Calculated properties

| Formula | Space group | System | Method | Remark | Magnetic moment [μ_B/atom] | experiment |
|---|---|---|---|---|---|---|
| hcp nickel | - | - | DFT-r2SCAN | - | 0.70 | Ni (fcc, Fm-3m): saturation moment per atom = 0.61 μB |
| Ir2CoZn | C2/m | spins parallel | BLYP | - | 0.53 | - |
| VCo2Pb intermetallic | Fm-3m, #225 | - | HSE12s | - | 1.66 | - |
| WMn2In intermetallic | P4/mmm, #123 | - | rMS-RPBEl | - | 1.30 | - |
| Nb3Co8Zn intermetallic | P3m1, #156 | - | DFT-HSE06 | - | 1.34 | - |
| Sr2FeO3Cl | P4/nmm, #129 | using the Ca2FeO3Cl cell parameters | optB88-vdW | - | 0.60 | - |
| Ni3AuAl2 intermetallic | P6/mmm, #191 | using the Ni3AuIn2 cell parameters | DFT-r2SCAN | doubtful | 0.10 | - |
| ReAu3Cu intermetallic | C2/c, #15 | using the MnAu3Cu cell parameters | DFT-HSE06 | - | 0.52 | - |
| Mn2Ir3Zn | P4/mmm | on the lattice of W2Ir3Zn | DFT (LDA) | - | 0.31 | - |
| Co2Pd2Ni3 | R3m | - | DFT-r2SCAN | - | 0.93 | - |
| VFe5 intermetallic | Cmmm, #65 | - | DFT-r2SCAN | doubtful | 1.71 | - |
| RbKNaCuF6 | F-43m, #216 | - | LAK | - | 0.20 | - |
| Mn2CoPd9 intermetallic | I4/mmm, #139 | ordered I4/mmm structure with 67% unlike-atom pairs | DFT-PBEsol | - | 1.00 | - |
| americium dioxide | I41/amd, #141 | - | DFT-HSE06 | - | 1.67 | - |
| FeNi7B4 (iron nickel boride) | Cmm2, #35 | shear strain of +4.5% between the [001] and [010] directions | DFT-r2SCAN | - | 0.23 | - |
| Fe2Ga intermetallic | P-3m1, #164 | - | DFT-HSE06 | - | 1.78 | - |
| MnFe8Ni3 intermetallic | Pmmm, #47 | under 7.5 GPa pressure | OFR2 | - | 2.19 | - |
| Fe4Pt3Ni intermetallic | Pmmm, #47 | - | DFT (LDA) | - | 1.55 | - |
| Sr2FeAsO6 | I4/m, #87 | spins antiparallel between neighbouring (101) planes | DFT-PBEsol | - | 0.00 | - |
| Ir7Ni | Fm-3m | -1.5% uniaxial strain along [110] | DFT-PBEsol | - | 0.25 | - |
| Ti2Co3Cu intermetallic | R-3m, #166 | - | DFT-r2SCAN | doubtful | 0.40 | - |
| Mn2FeIr2CoAl2 | P-4m2, #115 | - | vdW-DF-cx | - | 0.88 | - |
| Cs2CrBr6 (cesium chromium bromide) | Fm-3m, #225 | - | optB88-vdW | - | 0.26 | - |
| VMnFeGa intermetallic | F-43m, #216 | uniaxial strain ε = +3.6% along [111] | DFT-r2SCAN | doubtful | 1.09 | unstrained VMnFeGa (alloy, disordered L2_1-type Heusler, Fe/Mn mixed 50:50, Fm-3m): saturation moment per atom = 0.23 μB (5 K, isothermal magnetization) |